Calculated properties

NbWSe4 (P-6m2); DFT-r2SCAN; density of states within about 0.4 eV of the Fermi level: 0.381 states/eV per atom
Ti3Te4 (C2/m); PET-OMat-S (machine-learned potential); formation energy: -0.73 eV/atom
GaInSSe (P-6m2), point defect V_S^0, 32-atom cell; DFT (LDA); theoretical widest gap near the Fermi level: 0.263 eV; theoretical gap between filled and empty levels: 0.237 eV
Bi2MnTe4 (R-3m), two-dimensional (2D) nanosheet, 2 layers; DFT (LDA); ionization potential: 4.76 eV
MgCdHg3S5 (Imm2), Ag substituting for Hg (site 3 of 3), 16.7% Ag; DFT-PBEsol; theoretical widest gap near the Fermi level: 0.321 eV; theoretical gap between filled and empty levels: 0.000 eV
CHfN2Ti2 (I4/mmm), point defect B_C, 1 in 5; DFT-r2SCAN; lattice constant a: 3.133 Å; lattice constant c: 13.02 Å; mean distance from the doped site to its 6 nearest neighbours: 2.224 Å; change in volume per atom: 0.764 %
ClHg2P3 (C2/c); DFT-PBEsol; lattice constant a: 7.844 Å; lattice constant b: 8.807 Å; lattice constant c: 7.584 Å; density: 6.790 g/cm³; mean distance to the nearest neighbour: 2.412 Å; β of the conventional cell: 98.59 ° [lab value: a = 7.834, b = 8.844 Å (crystal structure refinement, on the paper's own axes)]
Mn5Si3-type Si3V5, point defect W_V (8-fold site), 1 in 20; DFT-PBE; substitution energy: 0.93 eV
FeMnO6Sb2 (R3); DFT-PBEsol (remark: not the ground state); largest spin moment on one atom: 3.475 μB
SSeW (Cm); PET-OMat-S+D3(BJ) (machine-learned potential); highest zone-centre vibration of the computed cell: 410.6 cm⁻¹; energy of mixing from WS2 and WSe2 in the R3m structure: -4.605 meV/atom
BrGe2P, point defect Li_Ge (3-fold site) in a sheet, 12.5% Li; DFT-PBE; work function: 5.66 eV
wurtzite InN (P6_3mc), point defect Ge_N, 1 in 18; DFT-PBEsol; theoretical gap between filled and empty levels: 0.000 eV
AlGaN2 (P3m1), point defect V_Ga^0 (site 1 of 2), 32-atom cell, from the pure elements; SevenNet-0 (machine-learned potential); formation energy: 7.01 eV
BeGePAs (R3m), (11-20) surface, 3.8 Å film; DFT (LDA); electron affinity: 4.64 eV
Al2As3Ga (Immm), (001) facet, 22.4 Å film; DFT (LDA); density of states within about 0.2 eV of the Fermi level: 0.476 states/eV per atom
As2Pt (C2/m), (001) facet, 5.5 Å film; DFT-PBEsol; work function: 4.61 eV
BiGaIn2P2 (P3m1), point defect Si_Bi, 1 in 4; DFT (LDA); density of states within about 0.4 eV of the Fermi level: 0.114 states/eV per atom
PbGe3STe2Se (Pm); DFT (LDA) (remark: doubtful: the gap is so narrow that the bands may be inverted); hole mass (harmonic mean over directions): 0.704 m_e
Mg2SSe (P3m1), (11-20) facet, 4.1 Å film; DFT-HSE06; theoretical smallest direct gap: 3.853 eV
Ba2SrSi6 (P-1); DFT-PBEsol; lattice constant a: 4.020 Å; lattice constant b: 5.138 Å; lattice constant c: 10.59 Å
Al4Co3 (C2/m), (001) facet, 13.5 Å film; DFT-PBEsol; density of states within about 0.2 eV of the Fermi level: 0.983 states/eV per atom
Sn2SeTe (C2/m); rev-vdW-DF2; lattice constant a: 12.14 Å; lattice constant b: 4.380 Å; lattice constant c: 8.838 Å; density: 6.278 g/cm³; mean distance to the nearest neighbour: 2.851 Å; β of the conventional cell: 90.91 °
rhombohedral In2O3, (0001) facet, 9.7 Å film; DFT-PBE; electron affinity: 5.03 eV [lab value: In2O3 (Ia-3): electron affinity = 4.5 eV]
GeN2OSi (P2_1), (100) facet, 14.3 Å film; HSE06@PBE; theoretical band gap: 4.71 eV
C2GaInMn6 (Fm-3m), point defect V_In^0, 40-atom cell; DFT-PBEsol; mean outward shift of the defect site's first shell of neighbours: -0.013 Å; largest shift of a host atom: 0.031 Å
GdTl3 (Pm-3m); DFT-PBEsol (remark: doubtful); density of states within about 0.2 eV of the Fermi level: 0.491 states/eV per atom; spin polarisation near the Fermi level: -17.42 %
MoTe4W (Pmn2_1), two-dimensional (2D) nanosheet, 2 layers; DFT-r2SCAN; density of states within about 0.2 eV of the Fermi level: 0.181 states/eV per atom
C2NbSi (R3m), point defect P_C (3-fold site), 1 in 14; DFT-PBE; lattice constant a: 3.236 Å; lattice constant c: 16.94 Å; mean distance from the doped site to its 3 nearest neighbours: 2.268 Å; change in volume per atom: 3.283 %
ordered ZnS0.25Se0.25Te0.5 (No. 156), B substitutional on Zn (next to 1 S and 3 Te), 1 of 16 replaced; DFT-PBE (remark: doubtful); net spin moment of the cell: 0.417 μB; largest spin moment on one atom: 0.024 μB
Cd5S3Se3Zn (P3m1), point defect Li_i^0, 48-atom cell; DFT-r2SCAN; largest shift of a host atom: 0.139 Å
Na2Li4MnCl8 (I4/mmm); DFT-PBE; bulk modulus: 24 GPa
Co4Ge2HfSi2Zr (Amm2); WC; formation energy: -0.64 eV/atom